DFT results

NaLiS2 [P63/mmc] (+0.8% uniaxial strain along [1-100]) was studied in RPBE (remark: doubtful: the differences between the cells may be largely numerical noise or rounding), where its hole mass (harmonic mean over directions) equals 0.800 m_e.
Cu2CoSnSe4 (copper cobalt tin selenide) [C2, no. 5] (+1% (001) biaxial strain) was studied in DFT (PBE), where its volume equals 23.4 Å³/atom. When unstrained Cu2CoSnSe4 (I-42m) is measured, the volume is 22.72 Å³/atom (diffraction).
Within PBE0@PBE, wurtzite lithium bromide [P63mc, no. 186] is found to have a computed smallest direct gap of 6.878 eV. Experiment gives LiBr (NaCl structure, Fm-3m) a band gap of 7.6 eV.
Within DFT (PBE), WMo2 [P-3m1] (+3% uniaxial strain along [0001]) is found to have a volume of 16.1 Å³/atom.